Computed values

Within r²SCAN, alpha-Li$_2$O is found to have an electronic permittivity by r2SCAN of 2.74. When it is measured, the electronic permittivity is 2.68 (infrared reflectivity).

HoAlO3 in Pnma was studied in r²SCAN, where its electronic permittivity by r2SCAN equals 3.82.

CdZn$_2$Te$_3$ in Cc, No. 9 was studied in r²SCAN, where its electronic permittivity by r2SCAN equals 7.76.

CaZr(BO$_3$)$_2$ in R$\bar{3}$, No. 148 was studied in r²SCAN, where its electronic permittivity by r2SCAN equals 3.29.

Within r²SCAN, Ag2HgSiSeS3 in Cm is found to have an electronic permittivity by r2SCAN of 7.26.

Li$_6$Sn$_2$O$_7$ in P$\bar{1}$, No. 2 was studied in r²SCAN, where its electronic permittivity by r2SCAN equals 3.18.

AgCuI$_2$ in I$\bar{4}$2d, No. 122 was studied in r²SCAN, where its electronic permittivity by r2SCAN equals 5.31.

NaGeBO4 in I-4 was studied in r²SCAN, where its electronic permittivity by r2SCAN equals 2.70.

Ba$_6$Y$_2$Ga$_4$O$_{15}$ in P2/c, No. 13 was studied in r²SCAN, where its electronic permittivity by r2SCAN equals 3.67.

MgAl2GeN4 in Pmn21 was studied in r²SCAN, where its electronic permittivity by r2SCAN equals 4.41.

AgBiSBr$_2$ in Cmcm, No. 63 was studied in r²SCAN, where its electronic permittivity by r2SCAN equals 7.72.

Within r²SCAN, Zn$_2$GeSiN$_4$ in P2$_1$, No. 4 is found to have an electronic permittivity by r2SCAN of 5.13.

Within r²SCAN, CuAl$_3$As$_2$Se$_2$ in P$\bar{4}$m2, No. 115 is found to have an electronic permittivity by r2SCAN of 7.59.

Within r²SCAN, thortveitite-type Sc$_2$Ge$_2$O$_7$ is found to have an electronic permittivity by r2SCAN of 3.59.

Within r²SCAN, PbGa4O7 in Pmn21 is found to have an electronic permittivity by r2SCAN of 3.56.

Within r²SCAN, Ba3Si2As4 in C2/c is found to have an electronic permittivity by r2SCAN of 8.56.

Within r²SCAN, ZnMoO$_4$ in P2/c, No. 13 is found to have an electronic permittivity by r2SCAN of 5.48.

Within r²SCAN, MgCN2 in I-42d is found to have an electronic permittivity by r2SCAN of 2.74.

Within r²SCAN, Ag$_3$PSe$_4$ in Pmn2$_1$, No. 31 is found to have an electronic permittivity by r2SCAN of 8.44.

Zn$_2$SiTe$_4$ in I$\bar{4}$2m, No. 121 was studied in r²SCAN, where its electronic permittivity by r2SCAN equals 8.23.

Within r²SCAN, Cu$_2$HgSiTe$_2$Se$_2$ in C2, No. 5 is found to have an electronic permittivity by r2SCAN of 12.45.

MgZn3O4 in Cm was studied in r²SCAN, where its electronic permittivity by r2SCAN equals 3.82.

ordered Cd$_{0.75}$Zn$_{0.25}$Te in I$\bar{4}$2m, No. 121 was studied in r²SCAN, where its electronic permittivity by r2SCAN equals 7.55.

Sr2ZnMoO6 in I4/m was studied in r²SCAN, where its electronic permittivity by r2SCAN equals 4.83.